Calculated properties

## cubic Ag1 Am1 Fr2 I6 in Fm-3m, cubic
r2SCAN+rVV10 results
mean atomic volume: 44.0 Å^3/atom

## monoclinic Bi2 In1 O6 Rh1 in P2_1/c, monoclinic
DFT-r2SCAN results
mean atomic volume: 13.2 Å^3/atom

## Sr2B5O9(OH)·H2O in P1
DFT-r2SCAN results
mean atomic volume: 10.0 Å^3/atom
measured: volume = 9.97 Å³/atom (296 K, diffraction)

## tetragonal O1 Pa1 S1 in P4/nmm, tetragonal
DFT-r2SCAN results
mean atomic volume: 16.5 Å^3/atom

## tetragonal Al2 Nb1 Rh1 in P4/mmm, tetragonal
DFT-r2SCAN results
mean atomic volume: 14.9 Å^3/atom

## monoclinic Ac2 As6 Ca3 U1 in C2/m, monoclinic
r2SCAN+rVV10 results
mean atomic volume: 28.1 Å^3/atom

## cubic Co4 Ta1 Zn1 in F-43m, cubic
DFT-r2SCAN results
mean atomic volume: 12.2 Å^3/atom

## orthorhombic Fe1 Ni1 Rh1 V1 in Pmmm, orthorhombic
DFT-r2SCAN results
mean atomic volume: 12.3 Å^3/atom

## cubic Ni1 O6 Sr2 Ti1 in Fm-3m, cubic
r2SCAN+U results
mean atomic volume: 11.2 Å^3/atom

## cubic Ca1 Rh4 Y1 in F-43m, cubic
DFT-r2SCAN results
mean atomic volume: 17.6 Å^3/atom

## rhombohedral Cl8 Rb1 Tl1 V2 in R-3, rhombohedral
r2SCAN+U+rVV10 results
mean atomic volume: 29.6 Å^3/atom

## SrAlH4I in C2/m
DFT-r2SCAN results
mean atomic volume: 18.4 Å^3/atom